DFT results

Within PET-OMat-S (machine-learned potential), tetragonal WPt4Ni3 in I4/mmm is found to have a polycrystalline shear modulus in the Voigt-Reuss-Hill approximation of 89.20 GPa, a Young's modulus E in the Hill approximation of 236.9 GPa, a single-crystal elastic constant C11 of 314.9 GPa, a single-crystal elastic constant C12 of 191.0 GPa, a single-crystal elastic constant C13 of 188.5 GPa and a single-crystal elastic constant C33 of 300.8 GPa.
Experiment gives CO2 (Pa-3) a Poisson's ratio of 0.26 (80 K). Experiment gives CO2 (solid, Pa-3) a Young's modulus of 13.12 GPa (80 K). tetragonal carbon dioxide (CO2) in P4_2/mnm was studied in rVV10, where its polycrystalline shear modulus in the Voigt-Reuss-Hill approximation equals 4.60 GPa, its Young's modulus E in the Hill approximation equals 11.96 GPa, its structural energy difference relative to the Pnma form equals -4.26 meV/atom and its Poisson's ratio (Hill) equals 0.300.
Within SevenNet-0 (machine-learned potential), rhombohedral NiZrO3 in R-3 is found to have a polycrystalline shear modulus in the Voigt-Reuss-Hill approximation of 56.49 GPa, a Young's modulus E in the Hill approximation of 148.9 GPa, a Poisson's ratio (Hill) of 0.318, an isotropic aggregate V_P of 6.155 km s⁻¹, a transverse sound velocity v_t of the polycrystalline aggregate of 3.181 km s⁻¹ and a Debye temperature from elastic constants of 466.1 K.
MgCd4STe4 in I-4m2 (on the lattice of MgHg4STe4) was studied in GGA-PBEsol, where its polycrystalline shear modulus in the Voigt-Reuss-Hill approximation equals 14.07 GPa, its Young's modulus E in the Hill approximation equals 37.87 GPa, its single-crystal elastic constant C11 equals 65.12 GPa, its single-crystal elastic constant C12 equals 24.01 GPa and its single-crystal elastic constant C13 equals 34.89 GPa.
Within MACE-MPA-0 (machine-learned potential), WOs2Ga in P4/mmm is found to have a polycrystalline shear modulus in the Voigt-Reuss-Hill approximation of 127.8 GPa, a Young's modulus E in the Hill approximation of 338.3 GPa, a single-crystal elastic constant C11 of 531.0 GPa, a single-crystal elastic constant C12 of 176.6 GPa, a single-crystal elastic constant C13 of 272.8 GPa and a single-crystal elastic constant C33 of 379.3 GPa.
monoclinic Ti5CrN6 in C2/m was studied in SevenNet-0 (machine-learned potential) (remark: not the ground state), where its polycrystalline shear modulus in the Voigt-Reuss-Hill approximation equals 105.7 GPa, its Young's modulus E in the Hill approximation equals 278.7 GPa, its Poisson's ratio (Hill) equals 0.318, its isotropic aggregate V_P equals 8.497 km s⁻¹, its transverse sound velocity v_t of the polycrystalline aggregate equals 4.393 km s⁻¹ and its Debye temperature from elastic constants equals 691.8 K.
Within MACE-MPA-0 (machine-learned potential), CuMg2GaTe4 in I-42m is found to have a polycrystalline shear modulus in the Voigt-Reuss-Hill approximation of 15.89 GPa, a Young's modulus E in the Hill approximation of 42.24 GPa, a single-crystal elastic constant C11 of 53.50 GPa, a single-crystal elastic constant C12 of 33.63 GPa, a single-crystal elastic constant C13 of 35.22 GPa and a single-crystal elastic constant C33 of 55.54 GPa.
InGa3P3Sb in P3m1 was studied in SOGGA, where its polycrystalline shear modulus in the Voigt-Reuss-Hill approximation equals 35.02 GPa, its Young's modulus E in the Hill approximation equals 89.81 GPa, its single-crystal elastic constant C11 equals 115.8 GPa, its single-crystal elastic constant C12 equals 51.41 GPa, its single-crystal elastic constant C13 equals 33.91 GPa and its single-crystal elastic constant C33 equals 149.4 GPa.